{"formula": "Zn3Sb2", "sg": "P-1, no. 2", "case": "Te_Sb (site 2 of 2), 1/12 substitution", "xc": "vdW-DF3-opt1", "remark": "doubtful: it includes the strain energy of another functional's geometry", "ΔE_sub [eV]": 0.06}
{"formula": "Zr3NbCu2", "sg": "P4/mmm, no. 123", "case": "Sc_Nb, 1/4 substitution", "xc": "SG4", "density of electronic states g(E) within roughly 0.4 eV on either side of the Fermi level [states/eV per atom]": 1.058}
{"formula": "ZrTeS4", "sg": "C2/m", "case": "sheet, 1 layer", "xc": "rVV10", "calculated band gap [eV]": 1.31}
{"formula": "CuZnAs", "sg": "P63mc, no. 186", "xc": "PBEsol", "compression modulus [GPa]": 82}
{"formula": "CoNi3Al3", "sg": "Imm2, no. 44", "xc": "r2SCAN", "formation enthalpy [eV atom⁻¹]": -0.34}
{"formula": "Y2VAsO8 (100)", "sg": "I-4m2, no. 119", "case": "3.5 Å slab", "xc": "vdW-DF-cx", "remark": "doubtful: it includes the strain energy of another functional's geometry", "surface energy σ [J m⁻²]": 0.81}
{"formula": "CaPtGeSi2", "sg": "I4mm, no. 107", "xc": "r2SCAN", "average volume per atom [Å3/atom]": 18.4}
{"formula": "MgZr6N", "sg": "P-1, no. 2", "case": "Hf_Zr (14-fold site), 1/18 substitution", "xc": "HSE03+SOC", "density of electronic states g(E) within roughly 0.4 eV on either side of the Fermi level [states/eV per atom]": 0.739}
{"formula": "Cs3H2F", "sg": "Immm, no. 71", "xc": "PBEsol", "calculated band gap [eV]": 2.62}
{"formula": "La2PdZn4Ga3", "sg": "P-4m2, no. 115", "case": "neutral V_La, supercell size: 30 atoms", "xc": "r2SCAN", "average nearest-neighbor outward relaxation at the defect site [Å]": -0.021, "maximum change in position of a host atom [Å]": 0.252}
{"formula": "Mo3GeSi5", "sg": "Imm2, no. 44", "xc": "PET-OMAD-S (machine-learned potential)", "remark": "without LO-TO splitting", "ω_max(Γ) [cm⁻¹]": 418}
{"formula": "Y2SiSe (10-10)", "sg": "R-3m, no. 166", "case": "7.0 Å slab", "xc": "r2SCAN+D3(BJ)", "density of electronic states g(E) within roughly 0.2 eV on either side of the Fermi level [states/eV per atom]": 0.542}
{"formula": "Ag3AsO4", "sg": "R3c, no. 161", "xc": "TASK", "calculated largest energy gap near the Fermi level [eV]": 1.004, "calculated HOMO-LUMO energy gap ΔEHL [eV]": 1.004, "experiment": "Ag3AsO4 (P-43n): optical gap = 1.55 eV (from a Tauc plot for direct transitions, at an unstated temperature, by diffuse reflectance, on a powder)"}
{"formula": "ZrPd5In4 (101)", "sg": "P4/mmm, no. 123", "case": "9.8 Å slab", "xc": "PBEsol", "surface energy σ [J m⁻²]": 1.45}
{"formula": "orthorhombic CuGeO3", "case": "Te_Cu, 1/8 substitution", "xc": "r2SCAN0", "remark": "not the ground state", "calculated HOMO-LUMO energy gap ΔEHL [eV]": 1.868, "net spin magnetic moment per cell [μB]": 7, "largest single-site spin moment (m_max) [μB]": 0.822}
{"formula": "BaCuSF", "sg": "P4/nmm, no. 129", "xc": "HSE06", "calculated min. direct gap [eV]": 2.826, "experiment": "band gap = 3.2 eV (P4/nmm, 298 K, bulk, undoped)"}